Calculated properties

Q: What does rVV10 give for tetragonal BeSe [P4/nmm] (+1% uniaxial strain along [100], other dimensions held) (remark: without LO-TO splitting)?
A: The highest phonon wavenumber at q = 0 (without LO–TO splitting) is 586 cm-1.
In the lab, BeSe (F-43m) shows a highest zone-centre phonon of 501 cm⁻¹ (film, Raman scattering).

Q: What does HSE06 give for Be2SnGeAs4 [I-4] (+2% biaxial strain in the (001) plane, other dimensions held) (remark: without LO-TO splitting)?
A: The highest phonon wavenumber at q = 0 (without LO–TO splitting) is 518 cm-1.

Q: What does HSE06 give for AgAl3As2Se2 [P-4m2]?
A: The E_form is -0.68 eV per atom.

Task: estimate the PBEsol+DMFT result for rhombohedral Ag3Ni2 [R-3m].
Answer: largest paramagnetic-state d-shell local moment at long times 0.462 μ_B, largest equal-time local magnetic moment of any d shell 1.017 μ_B and QP mass enhancement 3.004

Q: What does r2SCAN+SOC give for trigonal InGa5P3Bi3 [P3m1]?
A: The mean atomic volume is 26.8 Å3/atom.

Task: estimate the HSE06 result for trigonal Sc3As2S [P-3m1] (+3.6% biaxial strain in the (0001) plane, other dimensions held) (remark: without LO-TO splitting).
Answer: highest phonon wavenumber at q = 0 (without LO–TO splitting) 256 cm-1

Q: What does PET-OMAD-S (machine-learned potential) give for tetragonal AlCu3 [I4/mmm] (remark: without LO-TO splitting)?
A: The highest phonon wavenumber at q = 0 (without LO–TO splitting) is 280 cm-1.

Task: estimate the r²SCAN result for tetragonal NiPdGe [P4/nmm] (-1% uniaxial strain along [001]).
Answer: N(E) within ~0.2 eV of E_F 0.159 states/eV per atom, free-carrier plasma energy averaged over all directions 3.503 eV, ab-plane unscreened plasma frequency 3.577 eV, unscreened plasma frequency along c 3.350 eV, direction-averaged ρλ 26.47 10⁻¹⁶ Ω m² and basal-plane ρλ 24.95 10⁻¹⁶ Ω m²